Simulation summary

DFT (r2SCAN) run on Ge2IrMg4Rh (space group P-6m2) finished: volume = 17.3 Å³ per atom
r2SCAN+SOC run on HfLi2Zn3 (space group P4/mmm) finished: density of states within about 0.2 eV of the Fermi level = 0.476 states/eV per atom
DFT-PBEsol run on CMgZr2 (space group P63/mmc) (remark: without LO-TO splitting) finished: top optical phonon = 584 cm⁻¹
r2SCAN+SOC run on Ag2HgGeSe3Te (space group Cm), at 4 GPa (remark: doubtful: the gap is so narrow that the bands may be crossed or inverted) finished: calculated smallest direct gap = 0.125 eV
hybrid DFT (HSE06) run on Ga2Se2SrTe2 (space group Cccm), on the lattice of BaGa2Se2Te2 finished: calculated band gap = 1.96 eV
mBEEF run on BaSnTe2 (space group R-3m) finished: calculated band gap = 1.61 eV
DFT (r2SCAN) run on Ge2Nb2TiY (space group P4mm), on the lattice of YScNb2Ge2 finished: density of states within about 0.2 eV of the Fermi level = 0.824 states/eV per atom, Drude plasma energy (mean over directions) = 3.019 eV, Drude plasma energy (in the basal plane) = 3.265 eV, Drude plasma energy (along c) = 2.453 eV, resistivity times mean free path, ρλ (mean over directions) = 16.68 10⁻¹⁶ Ω m², resistivity times mean free path, ρλ (in the basal plane) = 14.49 10⁻¹⁶ Ω m²
DFT-PBEsol run on CuTi4Zr (space group P4/mmm) finished: bulk modulus = 118 GPa
TM run on In5N2P2As (space group R3m) finished: calculated band gap = 0.00 eV
DFT (r2SCAN) run on Hf3NbN4 (space group I4/mmm) finished: density of states within about 0.2 eV of the Fermi level = 0.368 states/eV per atom
TM run on β-cobalt(II) pyroarsenate, at 5 GPa finished: net moment = 0.55 μB per atom
DFT (r2SCAN) run on B2 RuTi finished: lattice constant a = 3.071 Å, density = 8.536 g/cm³, mean distance to the nearest neighbour = 2.660 Å, mean distance from Ti to its 8 nearest neighbours = 2.660 Å [measured: a = 3.06 Å]
DFT (r2SCAN) run on Cl4I2Rb2S (space group I4/mmm) (remark: doubtful) finished: mean electronic relative permittivity = 6.811, long-wavelength refractive index (mean over directions) = 2.610
DFT-PBEsol run on F5KLiORbTi (space group Imm2) finished: bulk modulus = 46 GPa
HSEsol+SOC run on InLu2O6Sn3 (space group C2/m), -2% biaxial strain in the (010) plane finished: density of states within about 0.4 eV of the Fermi level = 0.109 states/eV per atom, mean in-plane stress, positive in tension = -5.089 GPa
DFT-PBEsol run on gallium(III) phosphide (GaP) (space group P42/mnm) finished: volume = 21.2 Å³ per atom [measured: GaP (F-43m): volume 20.24 Å³/atom (diffraction)]